Within r²SCAN with independent particles and HSE06's gap, Y2Ti2O5S2 (space group I4/mmm) is found to have a polarization anisotropy of the absorption onset of 0.03 eV, an independent-particle electronic dielectric constant of 5.65, a theoretical maximum solar cell efficiency for a film 500 nm thick of 5.6 % and an abs. coeff. (589 nm) of 0.03 per μm.
The (100) surface of Cu3TaTe4 (space group P-43m) was studied in r2SCAN meta-GGA (remark: may be polar), where its surface energy σ equals 0.53 J/m^2.
Within HSE06 hybrid DFT, Ag<sub>2</sub>SnTe<sub>2</sub>Se (space group Cmc2<sub>1</sub>) (temperature: 300) is found to have a largest eigenvalue of the κ<sub>l</sub> tensor at 300 K (HSE06 + BTE) of 0.83 W/m-K, a HSE06-BTE average κ<sub>lat</sub> at 300 K with no isotope scattering of 0.78 W/m-K, a 4-phonon scattering normalised by total scattering for heat-transporting modes at 300 K (phonon Boltzmann equation, HSE06 hybrid DFT) of 27.1 %, a phonon MFP at 50% of cumulative κ<sub>L</sub> at 300 K from the HSE06 Boltzmann transport equation of 67.6 nm, a κ<sub>ph</sub>(300 K) along a from HSE06 Boltzmann transport calculations of 0.76 W/m-K and a b-axis lattice thermal conductivity at 300 K (HSE06, phonon BTE) of 0.74 W/m-K.
Within Boltzmann equation in the hybrid HSE06, with Ge's mass set to 24.3, Mg<sub>2</sub>SnGeN<sub>4</sub> (space group Pc) (temperature: 300, grain: 20, mass of: Ge, mass: 24.3) is found to have a mean LTC at 300 K and 20 nm grain size from BTE calculations with the HSE06 hybrid functional after changing one element's atomic mass of 5.91 W/m-K.
BaCa<sub>6</sub>Mg<sub>6</sub> (space group Immm) was studied in DFT (PBEsol), where its electron-phonon-coupling-weighted log-average phonon energy equals 10.3 meV and its electron–phonon coupling constant times mean square phonon energy equals 71 meV².
Within HSE06+D3, HgZnSn<sub>2</sub>As<sub>4</sub> (space group I-4) (temperature: 300) is found to have a 4-phonon scattering normalised by total scattering for heat-transporting modes at 300 K (phonon Boltzmann equation, HSE06 hybrid DFT) of 25.4 % and a phonon MFP at 50% of cumulative κ<sub>L</sub> at 300 K from the HSE06 Boltzmann transport equation of 86.4 nm.
Sc<sub>5</sub>SbTe<sub>5</sub> (space group C2/m) was studied in r²SCAN+rVV10, where its net magnetization equals 0.00 μB per atom.
MgMn(CO<sub>3</sub>)<sub>2</sub> (space group R-3) was studied in r²SCAN+U, where its mass density equals 3.38 g/cm³ and its energy relative to competing phases equals -1 meV/atom.
Within r²SCAN+rVV10, Ba<sub>4</sub>P<sub>2</sub>O (space group Pbca) is found to have a calculated energy gap of 1.33 eV.
Mo2O3 (space group R-3c) was studied in Boltzmann equation in r²SCAN (remark: without scattering by electrons), where its maximum-to-minimum directional phonon thermal conductivity ratio at 300 K from the r²SCAN functional equals 1.41, its smallest principal value of the lattice thermal conductivity tensor at 300 K calculated with the r²SCAN functional equals 34.46 W/m-K and its direction-averaged lattice contribution to the thermal conductivity at 300 K from Boltzmann transport theory at the r2SCAN level equals 39.13 W/m-K.
Mn<sub>5</sub>Ga<sub>2</sub>Si (space group I4/mmm) was studied in r2SCAN meta-GGA, where its shear modulus of elasticity equals 85 GPa and its elastic modulus (E) equals 209 GPa.
ordered Mg<sub>0.25</sub>Cd<sub>0.75</sub>S (space group P-43m) was studied in HSEsol, where its total (electronic + ionic) dielectric constant equals 7.9.
Li<sub>5</sub>ZnTl (space group R3m) was studied in r2SCAN meta-GGA, where its mass density equals 4.19 g/cm³, its energy relative to competing phases equals 41 meV/atom, its E<sub>coh</sub> per atom equals 1.82 eV/atom and its total DOS at the Fermi energy equals 0.36 per eV per atom.
Within AMSET (on r²SCAN's bands), Ba<sub>7</sub>B<sub>4</sub>S<sub>13</sub> (space group C2/c) is found to have an electron mobility (μ<sub>e</sub>) in the PD of 1.4 cm²/Vs and a hole mobility in the photodiode of 0.3 cm²/Vs.
Within Boltzmann equation in r²SCAN, HgCd<sub>2</sub>O<sub>3</sub> (space group C2/m) (temperature: 300) is found to have an average κ<sub>L</sub> (r2SCAN, 300 K) of 5.59 W/m-K, a smallest eigenvalue of the κ<sub>L</sub> tensor at 300 K (r2SCAN-BTE) of 4.35 W/m-K, a κ<sub>L</sub>,max/κ<sub>L</sub>,min at 300 K (r2SCAN, BTE) of 1.67, a mean relative phonon linewidth at 300 K (r2SCAN) of 4.2 % and a coherence fraction κ<sub>C</sub>/(κ<sub>P</sub> + κ<sub>C</sub>) at 300 K from r2SCAN BTE calculations of 4.79 %.
BaCuScSe<sub>3</sub> (space group Cmcm) was studied in r2SCAN meta-GGA, where its atomic volume equals 24.1 Å³/atom.
Within r2SCAN meta-GGA, CuZn2F5 (space group Cmcm) is found to have a net magnetization of 0.00 μB per atom.
Sm2O2(CN2) (space group P-3m1) was studied in r2SCAN meta-GGA, where its shear modulus of elasticity equals 25 GPa and its elastic modulus (E) equals 70 GPa.
Within r2SCAN meta-GGA, Zr<sub>5</sub>Bi (space group Cmmm) is found to have a calculated energy gap of 0.00 eV.
Ac<sub>2</sub>PtSe (space group R-3m) was studied in r²SCAN+rVV10, where its atomic volume equals 31.4 Å³/atom.
Within r2SCAN meta-GGA, Ti<sub>2</sub>Ge (space group P-62m) is found to have a second-highest principal plasma energy divided by the highest of 0.41, a planar-surface α<sub>s</sub> of 45 %, a plasmonic quality factor −ε<sub>1</sub>/ε<sub>2</sub> at 1550 nm of 0.00, an optical reflectivity at a wavelength of 1550 nm of 56 % and a reflectance difference between polarizations at 1550 nm of 0 points.
Within r2SCAN meta-GGA, Rb<sub>5</sub>AsS<sub>4</sub>Br<sub>2</sub> (space group Amm2) is found to have a r2SCAN-calculated ε<sub>inf</sub> of 2.88.
Within B3LYP, Ba<sub>2</sub>HfO<sub>4</sub> (space group I4/mmm) is found to have a net magnetization of 0.00 μB per atom.
MgScO(BO3) (space group Pnma) (gap: G0W0, wavelength: 589, thickness: 500) was studied in r²SCAN with independent particles and G0W0's gap, where its polarization anisotropy of the absorption onset equals 0.20 eV, its abs. coeff. (589 nm) equals 0.00 per μm, its theoretical maximum solar cell efficiency for a film 500 nm thick equals 0.0 %, its independent-particle electronic dielectric constant equals 2.92 and its Abbe number equals 73.0.
Within Slack's formula on r²SCAN's elastic constants, Gd<sub>4</sub>O<sub>4</sub>Se<sub>3</sub> (space group Amm2) is found to have a κ<sub>L</sub> (Slack, 300 K) of 2.2 W/m-K.
A (01-11)-oriented surface of ordered Ge<sub>0.25</sub>Si<sub>0.75</sub>O<sub>2</sub> (space group P3<sub>2</sub>21) was studied in r2SCAN meta-GGA, where its surface energy σ equals 1.58 J/m^2.
Within r2SCAN meta-GGA, La<sub>2</sub>ZnFeO<sub>6</sub> (space group C2/m) is found to have a shear modulus of elasticity of 59 GPa and an elastic modulus (E) of 158 GPa.
Sc<sub>3</sub>Zn<sub>3</sub>N (space group Fd-3m) was studied in r²SCAN with the coupling to phonons, where its r2SCAN electronic specific heat coefficient γ, including any spin-orbit correction equals 8.49 mJ/(mol K²).
A (102)-oriented surface of UAl (space group Pmma) was studied in r2SCAN meta-GGA, where its surface energy σ equals 1.40 J/m^2.
CaBi2 (space group C2/m) was studied in r²SCAN+rVV10, where its formation energy equals -0.50 eV/atom.
CsBiMnCl6 (space group P312) was studied in r²SCAN+U+rVV10, where its mass density equals 3.29 g/cm³ and its energy relative to competing phases equals 38 meV/atom.
Experiment gives AgGaSe2 (I-42d) a thermal conductivity of 1.1 W/(m K) (295 K, earlier value). Within Boltzmann equation in r²SCAN+rVV10, chalcopyrite silver gallium diselenide is found to have a coherence fraction κ<sub>C</sub>/(κ<sub>P</sub> + κ<sub>C</sub>) at 300 K from r2SCAN BTE calculations of 20.03 %, a κ<sub>L</sub>,max/κ<sub>L</sub>,min at 300 K (r2SCAN, BTE) of 1.14, a smallest eigenvalue of the κ<sub>L</sub> tensor at 300 K (r2SCAN-BTE) of 0.61 W/m-K, a mean relative phonon linewidth at 300 K (BTE, r2SCAN) of 5.53 % and a direction-averaged lattice contribution to the thermal conductivity at 300 K from Boltzmann transport theory at the r2SCAN level of 0.67 W/m-K.